Benchmark for AgCrS2 (R3m)

Curie-Weiss temperature. Experiment gives -55 K. Calculations give 114 K with r²SCAN.